Simulation summary

MACE-MPA-0 (machine-learned potential) predicts that NaBiSn2O6 (space group Imm2) (remark: without LO-TO splitting) has a highest optical phonon frequency at Γ of 657 cm⁻¹. DFT-PBEsol gives rhombohedral ScCaTeSe (space group R3m) an E_form of -1.60 eV atom⁻¹. rev-vdW-DF2 gives HfZrInN (space group P-3m1) an E_form of -1.20 eV atom⁻¹. PBE0 predicts that Ba2Sr2P2O (space group I4/mmm) has a computed band-gap energy of 1.92 eV. PET-OMAD-S (machine-learned potential) predicts that rhombohedral Sn₅SSe₂Te₂ (space group R3m) has a lowest optical phonon frequency at Γ (imaginary shown as negative) of 19.25 cm⁻¹. HISS predicts that orthorhombic V-Ni compound VNi₅ (space group Cmmm) has a cell volume per atom of 10.5 A^3/atom. MACE-MPA-0 (machine-learned potential) predicts that orthorhombic MgZr₃N (magnesium zirconium nitride) (space group Pmmm) (remark: without LO-TO splitting) has a highest optical phonon frequency at Γ of 456 cm⁻¹. PET-OMat-S (machine-learned potential) predicts that trigonal AlIn₅P₄Sb₂ (space group P3m1) has an E_form of -0.17 eV atom⁻¹. DFT-PBEsol gives tetragonal Sn₄GeTe₅ (space group I4) ([100], [001] shear strain component = +3.38%) a lowest optical phonon frequency at Γ (imaginary shown as negative) of 35.91 cm⁻¹. DFT-PBEsol predicts that YScZn2 (space group Fm-3m) (remark: without LO-TO splitting) has a highest optical phonon frequency at Γ of 193 cm⁻¹. DFT-PBEsol gives tetragonal BaCu₂B₂ (barium copper boride) (space group I4/mmm) an E_form of 0.23 eV atom⁻¹. In experiments on ZrTi (alloy, P63/mmc), the bulk modulus is 93.4 GPa (298 K, ultrasonic sound velocities). DFT-PBEsol predicts that tetragonal Zr-Ti compound ZrTi (space group P4/mmm) has a bulk modulus K of 104 GPa. DFT-PBEsol predicts that tetragonal Sc₂MnAgC (scandium manganese silver carbide) (space group P4/mmm) (uniaxial strain ∥ [001]: +1%) has a cell volume per atom of 15.5 A^3/atom. DFT-HSE06 gives LiAg3Ge2O6 (space group P21) a mean interatomic distance between silver and its 2 nearest neighbouring atoms of 2.277 Å and a mean interatomic distance between lithium and its 2 nearest neighbouring atoms of 1.955 Å. DFT-r2SCAN gives rhombohedral Ir₃CoSb₄S₄ (space group R3) an E_form of -0.53 eV atom⁻¹. r2SCAN+D3(BJ) predicts that rhombohedral Rb₂ZrCl₆ (rubidium zirconium chloride) (space group R-3) ((11-20) in-plane biaxial strain of +1.2%) has an energy difference ΔE with respect to the unstrained lattice of 0.832 meV/atom and a mean biaxial stress (tension positive) of 0.384 GPa. Experimentally, unstrained SiO2 (P42/mnm) has a highest zone-centre phonon of 966.2 cm⁻¹ (Raman). DFT-r2SCAN predicts that monoclinic SiO₂ (space group C2) (-2.4% (010) biaxial strain, out-of-plane dimension fixed) (remark: without LO-TO splitting) has a highest optical phonon frequency at Γ of 1227 cm⁻¹. HSE06+D3 predicts that trigonal LiI (lithium iodide) (space group P-3m1) has a lowest optical phonon frequency at Γ (imaginary shown as negative) of 44.68 cm⁻¹. r2SCAN+D3(BJ) gives triclinic K₃ZnF₆ (potassium zinc fluoride) (space group P-1) (remark: doubtful: a missing or small moment may come from starting with too little spin, or none) a density of states N(E) averaged over approximately EF ± 0.2 eV of 1.000 states/eV per atom. B3LYP gives rhombohedral RbBiSe₂ (rubidium bismuth selenide) (space group R-3m) a computed smallest direct gap of 2.521 eV. DFT-HSE06 predicts that Ti3N4 (space group C2/m) (on the lattice of Hf3N4) has a computed smallest direct gap of 1.793 eV. HSEsol predicts that monoclinic V-Cr-Fe compound V₂CrFe (space group C2) has a computed band-gap energy of 0.00 eV. DFT (LDA) predicts that HfRhPdZn (space group I-4m2) has an E_form of -0.78 eV atom⁻¹. DFT-r2SCAN gives orthorhombic Ga₂NSb (space group Pmc2₁) (under 8 GPa) a density of states N(E) averaged over approximately EF ± 0.2 eV of 0.162 states/eV per atom.